{"compound": "Ca4Ag4Te4I3Cl", "space_group": "Cm", "method": "rev-vdW-DF2", "computed bandgap energy [eV]": 1.77}
{"compound": "(112̄0)-oriented AlSnS₂ surface", "space_group": "R3̄m, rhombohedral", "system": "film thickness 8.6 Å", "method": "HSE06", "computed bandgap energy [eV]": 0.00}
{"compound": "(0001)-oriented GaSb surface", "space_group": "R3̄m, rhombohedral", "system": "film thickness 14.2 Å", "method": "LDA", "computed bandgap energy [eV]": 0.00, "observed": "bulk GaSb (F-43m): band gap = 0.73 eV (298 K)"}
{"compound": "ordered Cd₀.₂₅Hg₀.₇₅As₂", "space_group": "C222, orthorhombic", "method": "r2SCAN", "computed bandgap energy [eV]": 0.00}
{"compound": "(112̄0)-oriented CsO₃Cl surface", "space_group": "R3m, rhombohedral", "system": "film thickness 6.3 Å", "method": "r²SCAN+rVV10", "computed bandgap energy [eV]": 6.00}
{"compound": "ErMn2Si2", "space_group": "I4/mmm", "method": "HSE06", "computed bandgap energy [eV]": 0.00}
{"compound": "(110)-oriented LaAgCu surface", "space_group": "C2/m, monoclinic", "system": "film thickness 7.7 Å", "method": "PBEsol", "computed bandgap energy [eV]": 0.00}
{"compound": "Ta₄Rh₅", "system": "(100) film, slab thickness ca. 8 Å, Miller indices {110} referred to the underlying cubic lattice", "method": "PBEsol", "computed bandgap energy [eV]": 0.00}
{"compound": "ZrGa2Al3", "system": "(001) film, about 12 Å thick (on the ordered crystal's own axes)", "method": "N12", "computed bandgap energy [eV]": 0.00}
{"compound": "(101̄0)-oriented YAuIn surface", "space_group": "P6̄2m, hexagonal", "system": "film thickness 13.2 Å", "method": "LDA", "computed bandgap energy [eV]": 0.00}
{"compound": "Ba₄InO", "system": "(001) film, thickness ≈ 9 Å, indices referred to the ordered cell, Sr substituted for the outermost Ba", "method": "HSEsol", "computed bandgap energy [eV]": 0.00}
{"compound": "La8Al2Sb2SeS3", "space_group": "C2/m", "method": "HSE06", "computed bandgap energy [eV]": 0.00}
{"compound": "CoMg₈", "space_group": "P6̄2m, hexagonal", "method": "r²SCAN-L", "computed bandgap energy [eV]": 0.00}
{"compound": "(110)-oriented KVCl₆ surface", "space_group": "F4̄3m, cubic", "system": "film thickness 17.0 Å", "method": "HSE06", "computed bandgap energy [eV]": 1.97}
{"compound": "(101)-oriented Pd₅Ni surface", "space_group": "P4/mmm, tetragonal", "system": "film thickness 10.6 Å", "method": "HSE06", "computed bandgap energy [eV]": 0.00}
{"compound": "(101̄0)-oriented Ca₃Pd₂Ga₃Ge surface", "space_group": "P6̄2m, hexagonal", "system": "film thickness 12.6 Å", "method": "HSE06", "computed bandgap energy [eV]": 0.00}
{"compound": "PtSnS", "space_group": "Pca21", "system": "(100) surface, 15.3 Å film", "method": "MS0", "remark": "doubtful: the gap is so narrow that the bands may be crossed or inverted", "computed bandgap energy [eV]": 0.13}
{"compound": "Hf₂Ti₂CrN₄", "space_group": "Cm, monoclinic", "method": "HSE03", "computed bandgap energy [eV]": 0.00}
{"compound": "Hf4NiGe4", "space_group": "C2/m", "system": "(110) surface, 13.8 Å film", "method": "r2SCAN", "computed bandgap energy [eV]": 0.00}
{"compound": "Zn₆InGa₈", "space_group": "R3̄, rhombohedral", "method": "PBEsol", "computed bandgap energy [eV]": 0.00}
{"compound": "Sn3O4", "space_group": "P21/c", "system": "sheet, 1 layer", "method": "HSEsol", "computed bandgap energy [eV]": 3.66, "observed": "Sn3O4 (P21/c): band gap = 2.61 eV (nanostructure, diffuse reflectance)"}
{"compound": "HfTi₂Se", "system": "(110) film, ~10 Å thick, indexed on the ordered crystal's axes", "method": "HISS", "computed bandgap energy [eV]": 0.00}
{"compound": "(001)-oriented NiFe₂Se₄ surface", "space_group": "C2/m, monoclinic", "system": "film thickness 5.2 Å", "method": "PBEsol", "computed bandgap energy [eV]": 0.00}
{"compound": "BaCa₄TeSe₄", "space_group": "C2/m, monoclinic", "method": "HSE06", "computed bandgap energy [eV]": 2.53}